Calculated properties

Task: estimate the DFT (LDA) result for a nanosheet of CoCl2.
Answer: net magnetic moment 1.0 μB per atom

Task: estimate the PET-OMat-S (machine-learned potential) result for Co2Cu (P-3m1) (+3% (0001) biaxial strain).
Answer: volume 12 Å³ per atom

Task: estimate the PBE+D3 result for SiO2 (P3_121) (+3.6% (0001) biaxial strain, out-of-plane dimension fixed).
Answer: energy relative to the unstrained cell 9.444 meV/atom and mean in-plane stress, positive in tension 3.078 GPa

As measured, Ge2N2O (Cmc21) has a = 9.312, b = 5.755, c = 5.105 Å (diffraction, on the paper's own axes).
Q: What does DFT-PBEsol give for Ge2N2O (Cmc2_1)?
A: The density is 4.538 g/cm³, the mean distance to the nearest neighbour is 1.790 Å, the lattice constant a is 9.344 Å, the lattice constant b is 5.784 Å, the lattice constant c is 5.126 Å and the mean distance from the Ge site to its 4 nearest neighbours is 1.816 Å.